Compound, Space group, System, experiment, Theory, Remark, Result
monoclinic TaSbO5, Cc, -, -, r2SCAN meta-GGA, -, calculated direct band gap 3.08 eV
hexagonal RbY2Sc2Hf2B10O2, P-6m2, -, -, r2SCAN meta-GGA, -, E_form -1.27 eV per atom
trigonal CuInZrSe2S, P-3m1, -, -, r²SCAN+rVV10, -, volume per atom 22.4 A^3/atom
monoclinic Cs2Ti6O6N3, P21/c, -, -, r2SCAN meta-GGA, -, volume per atom 13.0 A^3/atom
Sr2Pd2Zn, Immm, (001) surface, -, r2SCAN meta-GGA, -, γ_surf 0.63 J m-2
trigonal Al6AsP5, P31m, -, -, r²SCAN+rVV10, -, volume per atom 20.8 A^3/atom
monoclinic KAlTe2, C2/c, "(001) surface plane, against: water", -, band alignment in G0W0 (on r²SCAN's bands), -, "G0W0 ionization potential 6.07 eV; E_vac − E_CBM (G_0W_0) 2.40 eV; G0W0 driving force for photocatalytic hydrogen evolution at pH 7 1.63 eV; E(O2/H2O) − E_VBM (G0W0, pH 7) 0.81 eV; limiting driving force for water splitting at pH 7 on the most stable surface (G0W0) 0.81 eV"
monoclinic ZnSc5GaAl4O16, P2/m, -, -, r2SCAN meta-GGA, -, magnetization M 0.00 μB/atom
tetragonal TaGaAl2, I-4m2, -, -, r2SCAN meta-GGA, -, volume per atom 15.5 A^3/atom
tetragonal ZnGa2SnN4, I-42m, -, -, r2SCAN meta-GGA, -, shear modulus of elasticity 88 GPa; E 226 GPa
triclinic BiNbO5, P-1, -, -, r2SCAN meta-GGA, -, volume per atom 12.8 A^3/atom
orthorhombic Cu5Sc3In2O10, C2221, -, -, r2SCAN meta-GGA, -, calculated density 5.33 g/cm³; ΔE vs. competing phases 36 meV atom⁻¹; cohesive energy 5.29 eV per atom
tetragonal Mo2GaB2, I-4m2, (001) surface plane, -, r2SCAN meta-GGA, -, electron work function 4.03 eV
cubic CsNbO3, Fd-3m, -, CsNbO3 (P21/c): volume = 18.67 Å³/atom (diffraction), r²SCAN+rVV10, -, volume per atom 15.9 A^3/atom
rhombohedral ScInSe2, R-3m, -, -, HSE06+D3, -, magnetization M 0.00 μB/atom
Ca3Ga2P4, C2/c, -, -, r2SCAN meta-GGA, -, magnetization M 0.00 μB/atom
HgCdBe2Te4, I-4, -, -, r²SCAN+rVV10, -, Eb (hydrogenic acceptor) 38.2 meV; effective acceptor Bohr radius aA 15.6 Å; total (electronic + ionic) dielectric constant ε0 for screening of a point charge 12.1
triclinic AgAlGeS4, P1, -, -, HSE06 hybrid DFT, -, calculated direct band gap 3.15 eV; calculated fundamental gap including spin–orbit effects 3.04 eV; calculated density 3.37 g/cm³; ΔE vs. competing phases 22 meV atom⁻¹
triclinic KNa(HNO3)4(NO3)2, P1, non-spin-polarized, -, r²SCAN+rVV10, -, E_form -0.68 eV per atom
monoclinic CsW3S7, C2, -, -, HSE06 hybrid DFT, -, calculated band gap 1.82 eV
tetragonal Ti3Si2, P4/mbm, -, -, r2SCAN meta-GGA, -, magnetization M 0.00 μB/atom
triclinic AgWO4, P-1, -, -, r²SCAN+U, -, volume per atom 12.8 A^3/atom
monoclinic LuYO2(O2), Cm, -, -, r2SCAN meta-GGA, -, magnetization M 0.00 μB/atom
Co3Ni2Cu, P4/mmm, -, -, r2SCAN meta-GGA, the magnetic order is undecided, largest atomic magnetic moment 2.00 μ_B; μ0M 1.22 T; magnitude of the spin polarisation P at the Fermi energy 62 %; ferromagnetic stabilization energy relative to the lowest competing magnetic order 3 meV per magnetic atom